When Sc₂RhIn₈ [P4/mmm] is calculated with r²SCAN, the permittivity at 633 nm (ε1) is -5.6 and the permittivity at 633 nm (ε2) is 29.
When ZrPd₉Cu₂ [P4/mmm] is calculated with r²SCAN, the resistivity times mean free path along worst axis is 13.7 ×10⁻¹⁶ Ω m².
When Sc₂PdGa₈ [P4/mmm] is calculated with r²SCAN, the states at the Fermi level is 0.30 per eV per atom.
We ran r²SCAN on La₄Fe₃Al₁₆ [P4/mmm] and found that its shear modulus is 60.7 GPa, its Young's modulus is 144 GPa, its Poisson ratio is 0.19, its density is 4.28 g/cm³, its hydrostatic bulk modulus is 76.2 GPa and its universal anisotropy index is 0.05.
We ran r2SCAN shifted to the HSE06 gap on Lu3B5O12 [Pmna] and found that its refractive index at long wavelengths is 1.82, its electronic permittivity is 3.31, its refractive index at 589 nm is 1.83, its birefringence at long wavelengths is 0.035, its birefringence at 589 nm is 0.036 and its Abbe number is 80.
We ran HSE on Sr₃CdTa₂O₉ [C2] and found that its computed least direct gap is 5.47 eV, its computed band gap with spin-orbit coupling is 5.15 eV and its computed least direct gap with spin-orbit coupling is 5.40 eV.
We ran r²SCAN on BaIn₄Sn₂ [P4₂/mnm] and found that its elastic constant (C11) is 37.6 GPa, its elastic constant (C12) is 35.7 GPa, its elastic constant (C13) is 38.5 GPa, its elastic constant (C33) is 48.5 GPa, its elastic constant (C44) is 15.1 GPa and its elastic constant (C66) is 14.7 GPa.
When RbAlP2Se7 [C2] is calculated with HSE, the computed least direct gap is 2.40 eV and the computed band gap with spin-orbit coupling is 2.39 eV.
We ran r2SCAN+rVV10 on PtIrI₆Br [P312] and found that its electron density of states mass is 4.3 m_e, its effective density of conduction states at 300 K is 2.2e+20 per cm³, its distance to the next conduction band is 0.00 eV, its hole mass is 0.48 m_e, its hole density of states mass is 0.48 m_e and its effective density of valence states at 300 K is 8.2e+18 per cm³.
When SrMg₂Ir [Cmcm] is calculated with r²SCAN, the interband ε2 (0.5 eV) is 35, the interband ε2 (0.75 eV) is 35, the interband ε2 (1 eV) is 25, the interband ε2 (1.25 eV) is 21, the interband ε2 (1.5 eV) is 17 and the interband ε2 (2 eV) is 15.
When Cs2Ag2UTe4 [C2/m] is calculated with r2SCAN+rVV10, the electron density of states mass is 2.9 m_e, the effective density of conduction states at 300 K is 1.3e+20 per cm³, the distance to the next conduction band of its spin is 0.13 eV, the distance to the conduction bottom of the other spin is 1.12 eV, the hole mass is 0.82 m_e and the hole density of states mass is 0.88 m_e.
When Tl2PbMnCl6 [P-1] is calculated with r2SCAN+U+rVV10, the energy above hull is 42 meV/atom, the density is 5.17 g/cm³ and the formation energy with spin-orbit coupling is -1.284 eV/atom.
When KTl2BiCl6 [R3] is calculated with r2SCAN+rVV10, the electron density of states mass is 1.3 m_e, the effective density of conduction states at 300 K is 3.5e+19 per cm³, the distance to the next conduction band is 0.73 eV, the hole mass is 4.3 m_e, the hole density of states mass is 5.1 m_e and the effective density of valence states at 300 K is 2.9e+20 per cm³.
We ran r²SCAN on TiVRh₆ [P4/mmm] and found that its field gradient Vzz (Ti) is 0.15 ×10²¹ V/m², its field gradient's asymmetry (Ti) is 0.00, its quadrupole coupling size (Ti) is 0.910 MHz, its highest NQR line (Ti) is 0.195 MHz, its field gradient Vzz (V) is -0.05 ×10²¹ V/m² and its field gradient's asymmetry (V) is 0.00.
When Fr₂NaCmBr₆ [Fm3̄m] is calculated with r2SCAN+rVV10, the formation energy is -2.04 eV/atom.
When FeAsO4 (P21/c) is measured, the ordered moment is 4.01 μB (for Fe, 4.2 K, time-of-flight neutron powder diffraction). When FeAsO₄ [P3₁21] is calculated with r2SCAN+U, the largest spin moment within a sphere is 3.84 μB.